How well do first-principles methods describe CsTc(O2)2NCl (P212121)?

Volume: calculated: DFT (r2SCAN) 19.72 Å³/atom | lab: 19.44 Å³/atom (diffraction)